crystal; symmetry; system; observed; method; remark; average volume per atom [Å^3/atom]
Rb4ZnCdGeSn; Cm; Cm order with 50% unlike pairs; -; PBEsol; -; 37.0
tetragonal Pt5PbP; P4/mmm; +1.2% equibiaxial strain in (110); -; PBEsol; -; 16.4
Cd6S2SeTe3; Cm; -; -; r2SCAN; -; 30.6
BaAl2NbO6; I-42m; at 2 GPa; -; PBEsol; -; 10.4
Ca2BiInS5; Cmc21; -; -; PBEsol; -; 22.7
monoclinic K2PbZn2S4; C2/m; -; -; HSE06; -; 25.5
tetragonal BaPbUCoO6; I-4m2; -; -; PBEsol+U; doubtful; 14.1
orthorhombic Co3Cu3Sn2; Amm2; -; -; PET-OMat-S (machine-learned potential); -; 13.5
trigonal Ti2TaV3C4; P-3m1; under an applied pressure of 12 GPa; -; MACE-MPA-0 (machine-learned potential); -; 11.1
monoclinic Pb3SnSe4; C2/m; -; -; MACE-MPA-0 (machine-learned potential); -; 29.6
hexagonal TiCr6Ge6; P6/mmm; -; -; PET-OMat-S (machine-learned potential); -; 13.8
rhombohedral Mg2Cd5Te7; R3m; -; -; HSE06; -; 34.8
ilmenite-type lithium metaniobate; R-3; uniaxially strained by +2.25% along [1-100]; unstrained LiNbO3 (R-3): volume 11.26 Å³/atom (diffraction); HSE06; -; 11.2
orthorhombic Sc2GeSe; Fmmm; -; -; SevenNet-l3i5 (machine-learned potential); -; 21.0
beta-MoB; Cmcm; -0.5% biaxial strain in the (100) plane; unstrained MoB (I41/amd): volume 10.23 Å³/atom (diffraction); PBEsol; -; 10.1
tetragonal In4GaN5; I-4; +1.2% equibiaxial strain in (001); -; r2SCAN+D4; -; 14.6